Calculated properties

| Formula | Symmetry | System | Method | Remark | Result | lab value |
|---|---|---|---|---|---|---|
| triiron tetraselenide | Fd-3m, cubic | - | HSE12 | not the ground state | maximum site-projected spin moment 3.102 μ_B | Fe3Se4 (monoclinic, pseudo NiAs type, C2/m): ordered moment = 2.89 μB (powder, for Fe, 4.2 K, Fe(1) site, 2(c), neutron diffraction) |
| alpha-oxygen | C2/m, monoclinic | at 1.5 GPa | r2SCAN+D3(BJ)+SOC | - | maximum site-projected spin moment 0.831 μ_B; highest atom-resolved orbital moment m_L in absolute value 0.001 μ_B | - |
| ZnCrF6 | R-3 | - | PBEsol | - | maximum site-projected spin moment 1.712 μ_B | - |
| VMoF6 | R-3 | +2.25% uniaxial strain along [11-20] | OFR2 | - | maximum site-projected spin moment 2.479 μ_B | - |
| CuCoBa4O6 | C2/m, monoclinic | - | HISS | - | maximum site-projected spin moment 1.809 μ_B | - |
| Cr4MnCaSe8 | F-43m, cubic | - | LDA | - | maximum site-projected spin moment 4.650 μ_B | - |
| NiZrO3 | R-3 | +1.5% biaxial strain in the (10-10) plane, other dimensions held | HSE06 | - | maximum site-projected spin moment 1.764 μ_B; E_strain 5.767 meV/atom; half-trace of the in-plane stress tensor (compression negative) 5.227 GPa | - |
| Pt2VS3Se3 | P3m1, trigonal | - | HISS | - | maximum site-projected spin moment 1.972 μ_B | - |
| VMgCaI6 | P312, trigonal | - | TM | - | maximum site-projected spin moment 2.590 μ_B | - |
| CsOsF6 | R-3m | - | optB86b-vdW | - | maximum site-projected spin moment 2.174 μ_B | - |
| Cs2NaFeCl6 double perovskite | Fm-3m | - | r2SCAN | - | maximum site-projected spin moment 4.072 μ_B | ordered moment = 3.4 μB (for Fe, 1.5 K, neutron powder diffraction) |
| VHfSi2O7 | C2, monoclinic | at 3 GPa | LDA+U | - | maximum site-projected spin moment 2.708 μ_B | - |
| ilmenite-type MnNiO3 | R-3 | - | PBEsol+SOC | - | maximum site-projected spin moment 2.507 μ_B; highest atom-resolved orbital moment m_L in absolute value 0.112 μ_B | ordered moment = 2.2 μB (for Mn, neutron diffraction) |
| NaFeO6Cl | P312 | - | r2SCAN | - | maximum site-projected spin moment 1.678 μ_B | - |
| VBa3Se5 | I4/mcm, tetragonal | - | LDA | - | maximum site-projected spin moment 0.899 μ_B | - |
| NiCdC2O6 | R-3, rhombohedral | +2% biaxial strain in the (0001) plane, other dimensions held | sX-LDA | - | maximum site-projected spin moment 1.850 μ_B | - |